Computed values

Crystal	Symmetry	Case	Method	Remark	Result	experimental value
Mg₄ZnGa	P4/mmm	(110)-oriented surface, slab thickness = 6.9 Å	r2SCAN+rVV10	-	surface energy 0.86 J/m2	-
Cs₂K₂OsO₄	C2/m	In-on-Os substitution (In_Os), on 1 of 4 sublattice sites	DFT-PBEsol	-	substitution energy 0.14 eV	-
CdZn₃S₂Te₂	P-4m2	As-on-Te substitution (As_Te), on 1 of 8 sublattice sites	DFT-r2SCAN	-	lattice constant a 4.092 Å; lattice constant c 11.81 Å; mean distance from the doped site to its 4 nearest neighbours 2.498 Å; change in volume per atom -1.751 %	-
ordered Ga₀.₅Al₀.₅P	C2/m	(100)-oriented surface, slab thickness = 19.3 Å	r2SCAN+D4	-	surface energy 0.60 J/m2	-
Sc₅Ru₄Ga	P4/mmm	(101)-oriented surface, slab thickness = 9.4 Å	r2SCAN+rVV10	-	work function 3.70 eV	-
Nb₄O₅	P4₂/nmc	Ru-on-Nb substitution (Ru_Nb), on 1 of 16 sublattice sites	r2SCAN+SOC	doubtful: it includes the strain energy of another functional's geometry	substitution energy 3.42 eV	-
Mg₂Ga₂Al₃	C2/m	(010)-oriented surface, slab thickness = 10.1 Å	DFT-r2SCAN	-	surface energy 1.00 J/m2	-
GeTaO₃	C2	-	LAK	doubtful: it includes the strain energy of another functional's geometry	formation energy -2.26 eV/atom	-
Ag₂GaS₃	Cc	Se-on-S substitution (Se_S) (site 3 of 3), on 1 of 24 sublattice sites	DFT-HSE06	-	density of states within about 0.4 eV of the Fermi level 0.429 states/eV per atom	-
Sc₄Ru₂NiGa	R-3m	-	DFT-HSE06	-	density of states within about 0.4 eV of the Fermi level 0.377 states/eV per atom	-
Mn₂FeCo	I-4m2	(100)-oriented surface, slab thickness = 6.9 Å	DFT-PBEsol	doubtful	mean distance to the nearest neighbour 2.365 Å; distance between the film's outermost nuclei 5.278 Å; shortest distance between two atoms 2.295 Å	-
U₄ReOsAl₆	P-3m1	(10-10)-oriented surface, slab thickness = 13.6 Å	DFT-PBEsol	-	surface energy 1.50 J/m2	-
Hf2Ta3NbC6	P-1	-	DFT-r2SCAN	-	lattice constant a 3.196 Å; lattice constant b 5.543 Å; lattice constant c 8.438 Å	-
Hf₃TaRh₂	P4/mmm	(110)-oriented surface, slab thickness = 4.6 Å	r2SCAN+SOC	doubtful: it includes the strain energy of another functional's geometry	surface energy 1.87 J/m2	-
Si2CSn	P2/m	-	MS-B86bl	-	volume 18.7 Å³/atom	-
trigonal Cs₃Bi₂Br₉	-	Te-on-Br substitution (Te_Br) (next to 2 Bi), on 1 of 18 sublattice sites	DFT-PBEsol	-	calculated widest gap near the Fermi level 1.610 eV; calculated gap between filled and empty levels 0.000 eV	undoped Cs3Bi2Br9 (P-3m1): optical gap = 2.62 eV (powder, absorption edge)